DFT results

formula	symmetry	case	theory	remark	result	experiment
Rh2AlSi2	C2/m	-	PET-MAD-S 1.6 (machine-learned potential)	-	mean atomic volume 14.3 Å3/atom	-
HfTa	Fd-3m	-	PET-OMAD-S (machine-learned potential)	without LO-TO splitting	top zone-centre optical mode 141 cm^-1	-
Ti6Al3CN2	Cm	-	r2SCAN+D3(BJ)	-	mean atomic volume 13.1 Å3/atom	-
AgCu2AsSe4	I-42m	-	PET-MAD-S 1.6 (machine-learned potential)	-	lowest optical phonon frequency at Γ (imaginary shown as negative) 29.35 cm^-1; average lattice thermal conductivity at 300 K 1.325 W m⁻¹ K⁻¹; lattice thermal conductivity κ⊥ (normal to c) at 300 K 1.407 W m⁻¹ K⁻¹; phonon thermal conductivity along the c-axis at 300 K 1.160 W m⁻¹ K⁻¹; average κL at 300 K (isotopically pure) 1.328 W m⁻¹ K⁻¹	-
ordered BaZn1.5Cd0.5O3	C2	-	DFT-r2SCAN	-	mean atomic volume 14.0 Å3/atom	-
YNiLiSi2	I-4m2	-	LAK	-	D(E) averaged from about 0.2 eV below to about 0.2 eV above EF 0.407 states/eV per atom	-
Li4CuNI2	Immm	-	PET-MAD-S 1.6 (machine-learned potential)	-	mean atomic volume 20.0 Å3/atom	-
AgCu5	R32	-	DFT-PBEsol	-	D(E) averaged from about 0.2 eV below to about 0.2 eV above EF 0.329 states/eV per atom; isotropically averaged Drude plasma energy 8.088 eV; basal-plane Drude plasma energy ħω_p 8.322 eV; Drude plasma frequency for light polarized along c 7.599 eV; mean ρ0 × λ over crystal directions 7.604 10⁻¹⁶ Ω m²; ρ0λ within the basal plane 7.092 10⁻¹⁶ Ω m²	-
CaCu2In	P4/mmm	-	DFT-HSE06	-	B0 52 GPa	-
Ti4Pt3NiGe4	R3m	-	DFT-r2SCAN	-	formation energy -0.91 eV atom⁻¹	-
ordered In0.5Al0.5P0.75Sb0.25	Cm	-	SevenNet-l3i5 (machine-learned potential)	-	Voigt–Reuss–Hill shear modulus 30.86 GPa; modulus of elasticity (Hill average) 78.55 GPa; Poisson's ratio (Hill) 0.272; calculated Vickers hardness (empirical relation) 4.661 GPa; longitudinal sound velocity vl (polycrystalline) 4.956 km s⁻¹; vt (polycrystal) 2.772 km s⁻¹	-
Hf5Pt3	P-4m2	constrained to the Ti5Pt3 lattice	r2SCAN-L	doubtful	D(E) averaged from about 0.2 eV below to about 0.2 eV above EF 0.576 states/eV per atom	-
Hf2GaBi3	P-4m2	-1.5% biaxial strain in the (001) plane	DFT-HSE06	-	mean atomic volume 23.4 Å3/atom	-
hexagonal Mg3BN3	-	ε_biax = +1.6% in the (10-10) plane	DFT-PBEsol	-	strain-induced change in total energy 3.503 meV atom⁻¹; mean in-plane stress (negative in compression) 2.802 GPa	-
SrHfO3	Cmcm	+3% biaxial strain in the (001) plane	DFT-r2SCAN	-	lowest optical phonon frequency at Γ (imaginary shown as negative) 21.68 cm^-1; direction-averaged optical dielectric constant 4.016; direction-averaged n(0) 2.004	-
ordered Ga0.5In0.5F2	C2/c	-	PET-MAD-S 1.6 (machine-learned potential)	-	formation energy -2.58 eV atom⁻¹	-
TaIrGe	P-62m	-	DFT-r2SCAN	-	D(E) averaged from about 0.2 eV below to about 0.2 eV above EF 0.751 states/eV per atom	-
K2HgSnSe4	I-42m	ε_biax = -1.5% in the (001) plane	PBEsol+D3(BJ)	-	mean atomic volume 25.2 Å3/atom	unstrained K2HgSnSe4 (I-42m): volume 28.27 Å³/atom (diffraction)
ordered Ga0.6Al0.4P0.6Sb0.4	Imm2	ε_biax = -2% in the (001) plane	DFT-r2SCAN	-	computed band-gap energy 0.41 eV	-
CrNi4	I4/m	constrained to the MoNi4 lattice	DFT-PBEsol	-	D(E) averaged from about 0.2 eV below to about 0.2 eV above EF 1.401 states/eV per atom	-
SrAlGaSe4	Ama2	-	DFT-HSE06	doubtful: it includes the strain energy of another functional's geometry	formation energy -1.32 eV atom⁻¹	-
MnW2Co3Pt3Ni3	P-1	-	PBEsol+DMFT	-	largest lasting magnetic moment of any d shell in the paramagnetic regime 3.813 Bohr magnetons; largest unscreened (instantaneous) d-shell local moment 3.922 Bohr magnetons	-
BeOsGe	I4mm	-	DFT-HSE06	-	computed minimum direct band gap 2.221 eV	-
TiRh7	Fm-3m	ε_biax = +1% in the (001) plane	DFT-HSE06	-	computed band-gap energy 0.00 eV	-